DFT results

crystal  space group  case  experimental value  functional  remark  result
BaSr3I4Br4  Pm  -  -  PET-OMat-S (machine-learned potential)  -  G_Hill 10.56 GPa; aggregate Young's modulus Y (VRH) 27.89 GPa; maximum zone-centre phonon frequency ω_max of the modelled cell 124.0 1/cm; ΔE_mix vs. Pnma BaIBr and Pnma SrIBr 3.599 meV/atom; ν_VRH 0.321; longitudinal sound velocity v_l (polycrystalline) 2.900 km/s
Ni3Sn4  C2/m  at 10 GPa  -  PET-OMat-S (machine-learned potential)  without LO-TO splitting  maximum zone-center phonon frequency (no LO-TO splitting) 283 1/cm
NiTe  R-3m  -1% uniaxial strain along [1-100]  -  rVV10  -  density of electronic states g(E) within roughly 0.2 eV on either side of the Fermi level 0.744 states/eV per atom; average band velocity magnitude at E_F 4.629 10⁵ m/s; E_strained − E_unstrained 0.457 meV/atom; applied uniaxial stress (σ > 0 for tension) -0.679 GPa
Ba3OSe2  P-3m1  -  -  DFT (PBEsol)  -  E_form -2.2 eV per atom
TaAlO4  Cmmm, no. 65  -  -  DFT (r2SCAN)  -  maximum zone-centre phonon frequency ω_max of the modelled cell 859.7 1/cm
Ra2NaO6I  Fm-3m, no. 225  -  -  DFT (PBEsol)  -  cell volume per atom 15 A^3/atom
CsAu2RhCl6  R-3  at 6 GPa  -  SevenNet-0 (machine-learned potential)  -  lowest q = 0 optical phonon frequency ν_opt (minus sign if imaginary) -28.88 1/cm
CaO2  Pna2_1, no. 33  -3% (001) biaxial strain  -  hybrid DFT (HSE06)  -  calculated minimum direct band gap 5.874 eV
SnZrYC  P-3m1, no. 164  fixed ScZrSnC cell  -  DFT (r2SCAN)  -  average nearest-neighbor distance 2.502 Å; average nearest-neighbor distance at the 3-coordinate Y site 2.369 Å
Pb2FeLiO6  R3, no. 146  -  -  DFT-LDA  -  magnetization M 0.1 Bohr magnetons per atom
ordered Ti0.25Hf0.25Zr0.5  P4/mmm, no. 123  -  -  PET-OMat-S (machine-learned potential)  -  bulk modulus B_0 82 GPa
ordered Sn0.75Ge0.25O2  Pmmm, no. 47  -  -  MS1  -  cell volume per atom 12 A^3/atom
ReMo3Se8  P-6m2  -  -  MS2  -  density of electronic states g(E) within roughly 0.4 eV on either side of the Fermi level 0.306 states/eV per atom
AlAgS2  C2/c, no. 15  -  -  DFT (PBEsol)  doubtful: it relaxed to a cell whose proportions differ from the given one's by over 8%; without LO-TO splitting  maximum zone-center phonon frequency (no LO-TO splitting) 495 1/cm
ordered CdS0.75Se0.25  I4/mmm, no. 139  ε_[100] = -1%, uniaxial  -  MACE-MPA-0 (machine-learned potential)  -  lowest q = 0 optical phonon frequency ν_opt (minus sign if imaginary) 43.03 1/cm
Mn3Nb2Si  R-3m, no. 166  -  -  MACE-MPA-0 (machine-learned potential)  -  bulk modulus B_0 185 GPa
Y2La3Mg  P4/mmm, no. 123  -  -  vdW-DF-cx  doubtful: it includes the strain energy of another functional's geometry  E_form 0.0 eV per atom
ScInS2  R-3m  -  -  DFT-LDA  -  cell volume per atom 21 A^3/atom
CaGeTe2  C2/m, no. 12  -  -  DFT (PBEsol)  -  ε(0) 41
Lu2ZrIn  P4/mmm  -  -  hybrid DFT (HSE06)  -  elastic modulus C13 58.95 GPa; elastic modulus C33 85.12 GPa; elastic modulus C44 75.77 GPa; ν_VRH 0.239; longitudinal sound velocity v_l (polycrystalline) 3.745 km/s; transverse acoustic velocity v_T in polycrystalline form 2.194 km/s
TiMo7  P4/mmm  -3% biaxial strain in the (001) plane  -  DFT (PBEsol)  -  density of electronic states g(E) within roughly 0.2 eV on either side of the Fermi level 0.508 states/eV per atom; E_strained − E_unstrained 47.08 meV/atom; avg. in-plane stress (+ = tension) -17.12 GPa
Bi2PtZr6  P-62m, no. 189  -  -  hybrid DFT (HSE06)  -  density of electronic states g(E) within roughly 0.4 eV on either side of the Fermi level 0.506 states/eV per atom; G_Hill 64.97 GPa; aggregate Young's modulus Y (VRH) 165.0 GPa; elastic modulus C11 205.5 GPa; elastic modulus C12 86.70 GPa; elastic modulus C13 80.09 GPa
Bi2Se3  P2_1/m, no. 11  -  Bi2Se3 (R-3m): volume 28.38 Å³/atom (diffraction)  DFT (PBEsol)  -  cell volume per atom 30 A^3/atom
InAsO4  I4_1/amd, no. 141  -  -  MS0  -  cell volume per atom 12 A^3/atom
PtSnSe4  Imma, no. 74  -  -  PET-OMAD-S (machine-learned potential)  -  G_Hill 22.25 GPa; aggregate Young's modulus Y (VRH) 55.10 GPa; ν_VRH 0.238; longitudinal sound velocity v_l (polycrystalline) 3.033 km/s; transverse acoustic velocity v_T in polycrystalline form 1.778 km/s; θ_D from elastic constants 201.3 K
L10 PtV  -  -  volume 14.08 Å³/atom (diffraction)  DFT (PBEsol)  -  cell volume per atom 14 A^3/atom
AuCs2Sb  Cmcm, no. 63  -  -  PET-OMat-S (machine-learned potential)  -  bulk modulus B_0 13 GPa
O  P4_2/mnm, no. 136  -  O2 (solid, Pm-3n): density 1.3587 g/cm³ (54.361 K, solid at triple point)  HSE06+D3  -  density 1.390 g/cc
Si3CSn2  Imm2, no. 44  -  -  DFT-LDA  -  density of electronic states g(E) within roughly 0.4 eV on either side of the Fermi level 0.232 states/eV per atom
zinc-blende BP  F-43m, no. 216  ε_[110] = +1%, uniaxial  BP (F-43m): smallest direct gap 4.25 eV (film, photo- and electroreflectance)  r²SCAN+D3(BJ)-ATM  -  calculated minimum direct band gap 3.487 eV
HfZrCN  Pmma  -  -  LDA (VWN)+SOC  -  density of electronic states g(E) within roughly 0.2 eV on either side of the Fermi level 0.411 states/eV per atom
rutile GeO2  P42/mnm  -  -  DFT (PBEsol)  -  relative energy E_rel (reference: P21/c structure) -94.51 meV/atom